DFT results

formula, space group, system, method, result, experimental value
HfZr3S8, P-4m2, -, PBE, a 4.408 Å; unit cell dimension c 12.82 Å; crystal density 4.723 g cm⁻³; mean distance to the closest neighbouring atom 2.550 Å, -
mohite (Cu2SnS3), -, under uniaxial strain of -2.4% in the [010] direction, PBEsol, a 6.662 Å; lattice parameter b 11.15 Å; unit cell dimension c 6.691 Å; crystal density 4.880 g cm⁻³; mean distance to the closest neighbouring atom 2.289 Å; shortest Sn–X distance (X in the first shell) 2.406 Å, "Cu2SnS3 (Cc): a = 6.66, b = 11.54, c = 6.66 Å (powder, XRD, on the paper's own axes); unstrained Cu2SnS3 (monoclinic, Cc): density = 4.708 g/cm³ (X-ray density)"
GeBi2Se4, -, sheet, PBEsol, a 4.030 Å; mean distance to the closest neighbouring atom 2.808 Å; separation of the outermost nuclei along the surface normal 10.44 Å, -
Mg9Er2Mn4Pb8, "Cm, monoclinic", -, PBE, a 10.43 Å; lattice parameter b 15.06 Å; unit cell dimension c 8.260 Å; conventional unit cell angle β 117.9 °, -
CrB-type ZrSi, -, "(010) biaxial strain, ε = -2.25%", PBE, a 3.690 Å; lattice parameter b 10.05 Å; unit cell dimension c 3.681 Å; crystal density 5.804 g cm⁻³; mean distance to the closest neighbouring atom 2.558 Å; shortest Zr–X distance (X in the first shell) 2.696 Å, "ZrSi (Cmcm): a = 3.752, b = 9.9, c = 3.749 Å (powder, Debye-Scherrer X-ray diffraction, on the paper's own axes); unstrained ZrSi (FeB type, Pnma): density = 5.66 g/cm³"
B6N3AsP2, "P31m, trigonal", -, LDA, a 5.008 Å; unit cell dimension c 4.881 Å; crystal density 3.819 g cm⁻³; mean distance to the closest neighbouring atom 1.689 Å, -
ScAlN2, P4/mmm, -, PBE, a 3.063 Å; unit cell dimension c 4.352 Å; crystal density 4.066 g cm⁻³; mean distance to the closest neighbouring atom 2.166 Å; shortest Sc–X distance (X in the first shell) 2.166 Å; maximum distance from Sc to its first-shell neighbors 2.176 Å, -
delafossite CuScO2, R-3m, at 6 GPa, PBE, a 3.162 Å; unit cell dimension c 17.56 Å; crystal density 4.603 g cm⁻³; mean distance to the closest neighbouring atom 1.986 Å, "CuScO2 (3-layer polytype, R-3m) at ambient pressure: a = 3.216, c = 17.089 Å (diffraction)"
RuNb2CN2, "C2/m, monoclinic", 8 GPa, PBE, a 17.43 Å; lattice parameter b 3.131 Å; unit cell dimension c 5.276 Å; crystal density 8.195 g cm⁻³; mean distance to the closest neighbouring atom 2.043 Å; mean distance d_avg of the 6 nearest atoms from the Ru site 2.264 Å, -
RhAuPb4, "I422, tetragonal", under uniaxial strain of +0.8% in the [110] direction, PBEsol, a 6.980 Å; unit cell dimension c 5.765 Å; crystal density 13.35 g cm⁻³; mean distance to the closest neighbouring atom 2.955 Å; shortest Au–X distance (X in the first shell) 2.883 Å; maximum distance from Au to its first-shell neighbors 3.000 Å, -
In2GeSiO7, "Cm, monoclinic", "(001) biaxial strain, ε = +2.4%", PBEsol, a 6.759 Å; lattice parameter b 8.980 Å; unit cell dimension c 4.750 Å; crystal density 5.236 g cm⁻³; mean distance to the closest neighbouring atom 1.768 Å; shortest O–X distance (X in the first shell) 1.621 Å, -
CuSbOSe, "R3m, rhombohedral", 8 GPa, PBEsol, a 3.865 Å; unit cell dimension c 15.36 Å; crystal density 7.027 g cm⁻³; mean distance to the closest neighbouring atom 2.217 Å; shortest Sb–X distance (X in the first shell) 2.236 Å; maximum distance from Sb to its first-shell neighbors 2.236 Å, -